crystal	space group	system	method	remark	result	measured
A15 Nb3Pb	Pm-3n	-	DFT-HSE06	-	lattice constant a 5.327 Å	a = 5.27 Å (diffraction)
geikielite (MgTiO3)	-	on the r2SCAN structure	DD-RSH-CAM	-	computed least direct gap 6.79 eV	band gap 3.7 eV (geikielite)
LaTi2Al20	Fd-3m	-	DFT-PBEsol	-	energy of formation -0.25 eV/atom	-
EuO	Fm-3m	-	r2SCAN+D4	-	spin moment of Eu 6.65 μB	ordered moment 6.9 μB (rock salt, for Eu)
marcasite-type OsSb2	-	-	r2SCAN+D3	-	energy of formation -0.09 eV/atom	formation enthalpy -22.2 kJ/mol (powder, high-temperature direct synthesis calorimetry)
alpha-As2Te3	-	-	DFT-PBE	-	volume 30.9 Å³/atom	volume 28.35 Å³/atom (300 K, diffraction)
NbFeSb	F-43m	-	HSE06, corrected for spin-orbit coupling	-	energy of formation -0.03 eV/atom	-
triclinic lanthanum copper manganese sulfide (La4Cu6MnS10)	P-1, no. 2	-	BLYP	-	volume 21.1 Å³/atom	volume 19.36 Å³/atom (diffraction)
tetragonal Na2ZnGe2Se6	I4/mcm, no. 140	on the r2SCAN+rVV10 structure	CAM-B3LYP	-	computed least direct gap 5.10 eV	-
orthorhombic indium bromide (InBr)	Cmcm, no. 63	-	r2SCAN+D3	-	volume 31.4 Å³/atom	volume 32.67 Å³/atom (diffraction)
zinc-blende GaSb	F-43m	-	HSE06, corrected for spin-orbit coupling	-	energy of formation -0.25 eV/atom	formation enthalpy -41.8 kJ/mol (298 K)
hcp Re	P63/mmc, no. 194	-	BEEF-vdW	-	lattice constant a 2.777 Å; lattice constant c 4.487 Å	a = 2.76, c = 4.45 Å (hcp (A3), 298 K)
monoclinic LaVI5O16	P21/c, no. 14	-	PBE0	-	energy of formation -0.93 eV/atom	-
orthorhombic calcium copper oxide (Ca2CuO3)	Immm, no. 71	-	BEEF-vdW	-	computed band gap 0.36 eV	band gap 1.7 eV (electron spectroscopy)
orthorhombic PbFeO(BO3)	Pnma, no. 62	-	r2SCAN+D4	in its own antiferromagnetic order	net moment 0.00 μB/atom	-
orthorhombic potassium palladium selenide (K2PdSe10)	Pbam, no. 55	-	DFT (LDA)	-	computed least direct gap 0.42 eV	-
CsCl-type TlI	Pm-3m	-	r2SCANh	-	computed band gap 2.53 eV	TlI (Cmcm): band gap 2.79 eV
rutile MnF2	P42/mnm, no. 136	-	AM05	-	bulk modulus 88 GPa	bulk modulus 88.3 GPa (single crystal, Voigt-Reuss-Hill average of measured single-crystal constants)
orthorhombic cesium dysprosium zinc telluride (CsDyZnTe3)	Cmcm, no. 63	-	B3LYP	4f levels left out	computed band gap 2.58 eV	band gap 2.12 eV (orthorhombic, approximate)
n = 2 Ruddlesden–Popper Sr3Ti2O7	-	on the r2SCAN structure	an optimally tuned hybrid with spin-orbit coupling	-	computed band gap 3.92 eV	band gap 3.44 eV (powder, 295 K, diffuse reflectance)
chalcopyrite CdSiAs2	I-42d, no. 122	-	AM05	-	lattice constant a 5.883 Å; lattice constant c 10.978 Å	a = 5.884, c = 10.882 Å (chalcopyrite, 298 K)
Li2Pd3B	P4332	-	LAK	-	energy of formation -0.36 eV/atom	-
calcite-type VBO3	R-3c, no. 167	-	PBE+D3	-	spin moment of V 1.58 μB	-
nine-layer rhombohedral BaRuO3	-	-	DFT (LDA)	the same as without the splitting, since it is a metal in LDA	highest phonon at Γ with LO-TO splitting 716 cm⁻¹	-